## SrPbTiSnO6 (R3m), +0.75% uniaxial strain along [0001]
DFT-PBE results
E_strain: 0.359 meV/atom
uniaxial tensile stress (negative in compression): 1.401 GPa

## CsRbO (F-43m), -1.5% biaxial strain in the (001) plane
DFT-PBE results
effective mass of electrons: 0.34 m_e

## ScLuAl2O6 (Pmma)
DFT-PBE results
volume per atom: 9.9 Å^3/atom

## B3GaN3Sb (R3m, rhombohedral)
DFT-PBEsol results
calculated band-gap energy: 2.85 eV

## AlTa3 (Pm-3n, cubic)
DFT (LDA) results
volume per atom: 16.7 Å^3/atom

## Al3AsPSb (P3m1, trigonal)
DFT-PBE results
volume per atom: 24.7 Å^3/atom

## N5Sc3Y2 (R-3m, rhombohedral)
revPBE results
remark: doubtful: so small a gap may close between the k-points
calculated band-gap energy: 0.02 eV

## PdPt3Si4 (Pm, monoclinic)
DFT (LDA) results
volume per atom: 14.6 Å^3/atom

## HfPbSe2Te2, two-dimensional (2D) nanosheet
DFT-PBEsol results
remark: doubtful
work function: 5.27 eV

## ReRu9 (P-6m2, hexagonal)
DFT (LDA) results
lattice parameter a: 2.684 angstrom
c-axis lattice parameter: 21.17 angstrom
volumetric mass density: 13.78 g/cm^3
average nearest-neighbor distance: 2.619 angstrom

## HfN3NbZr (Imm2, orthorhombic)
vdW-DF-C09 results
near-Fermi-level density of states (DOS, window half-width ≈ 0.2 eV): 0.320 states/eV per atom

## CHf4In2N (P-3m1, trigonal)
PET-OMat-S (machine-learned potential) results
volume per atom: 17.4 Å^3/atom

## BrHg2P (R3m, rhombohedral)
PET-MAD-S 1.6 (machine-learned potential) results
remark: without LO-TO splitting
ω_max(Γ): 301 1/cm

## Rh2Th (P63/mmc, hexagonal)
optB88-vdW results
volume per atom: 19.3 Å^3/atom
experiment: volume = 18.09 Å³/atom (diffraction)

## AgLiClBr (P3m1), +3% biaxial strain in the (10-10) plane, other dimensions held
HSE06@PBE results
calculated band-gap energy: 3.34 eV

## HfMoN2 (P4/mmm, tetragonal)
DFT-PBEsol results
volume per atom: 10.6 Å^3/atom